Task: estimate the PBEsol result for ordered Ga0.8Al0.2N (I-4m2).
Answer: lowest optical phonon frequency at Γ (imaginary shown as negative) 131.0 1/cm, lattice thermal conductivity at 300 K, averaged over x, y and z 107.0 W m-1 K-1, 300 K lattice thermal conductivity (LTC) transverse to the c axis 123.8 W m-1 K-1 and direction-averaged lattice contribution to the thermal conductivity at 300 K with every element isotopically pure 120.1 W m-1 K-1

Q: What does OFR2 give for SrCa2LaNi (P4/mmm)?
A: The average DOS within approximately ±0.4 eV of the Fermi level is 0.912 states/eV per atom.

Task: estimate the r2SCAN result for AlB2-type TiB2.
Answer: V/N 9 Å³ per atom
Experimentally, it has a volume of 8.55 Å³/atom (diffraction).

Task: estimate the HISS result for AlCu2Ti (P63/mmc).
Answer: theoretical energy band gap 0.0 eV

Task: estimate the PET-MAD-S 1.6 (machine-learned potential) result for Ag3K3AsP (R3m).
Answer: K_0 26 GPa

Task: estimate the GAM result for In4N2PSb (P3m1) (-3% (0001) biaxial strain, out-of-plane dimension fixed) (remark: doubtful).
Answer: strain energy E_s 18.16 meV/atom

Task: estimate the r2SCAN+rVV10 result for SnIn2F4 (I4/mmm).
Answer: directionally averaged hole effective mass (harmonic mean) 1.032 m0, G_Hill 17.29 GPa, E_VRH 44.46 GPa, second-order elastic constant C11 55.54 GPa and second-order elastic constant C12 37.36 GPa

Q: What does BEEF-vdW give for ordered W0.5Mo0.5S2 (P-6m2) (uniaxial strain ∥ [11-20]: -2%)?
A: The theoretical energy band gap is 1.3 eV.
Measurements on unstrained W0.5Mo0.5S2 (alloy, P63/mmc) find a band gap of 1.4 eV (photoluminescence at ambient conditions).

Task: estimate the PBEsol result for CsLuS2 (P63/mmc).
Answer: V/N 27 Å³ per atom

Task: estimate the LDA result for ordered AlP0.5As0.25Sb0.25 (P3m1).
Answer: formation energy from the elements -0.4 eV atom⁻¹

Q: What does r2SCAN give for HgSnCs2Br6 (R-3) (remark: doubtful; without LO-TO splitting)?
A: The highest optical phonon frequency at Γ is 145 1/cm.

Task: estimate the OFR2 result for AlCu4Sc (F-43m).
Answer: average DOS within approximately ±0.2 eV of the Fermi level 0.159 states/eV per atom